Q: What does DFT-PBE give for P4 Pd1 Zn1 in Pc, no. 7 (-3% [001] uniaxial strain) (remark: doubtful: the gap is so narrow that the bands may be inverted)?
A: The hole mass (harmonic mean over directions) is 0.518 m_e.

Q: What does DFT-PBEsol give for A15 Ta3Au in Pm-3n, no. 223 ((001) plane strained biaxially by -0.75%)?
A: The volume is 17.2 Å³/atom.
When unstrained Ta3Au (Pm-3n) is measured, the volume is 17.78 Å³/atom (diffraction).

Task: estimate the PET-OMat-S (machine-learned potential) result for HfWVC2 in R3m.
Answer: shear modulus (Hill average) 129.8 GPa, Young's modulus (Hill average) 328.4 GPa, elastic constant C11 418.5 GPa, elastic constant C12 112.3 GPa, elastic constant C13 151.5 GPa and elastic constant C33 429.2 GPa

Task: estimate the PET-MAD-S 1.6 (machine-learned potential) result for CaWO4 in I41/amd.
Answer: volume 15.1 Å³/atom
Measurements on CaWO4 (I41/a) find a volume of 13.02 Å³/atom (298 K, diffraction).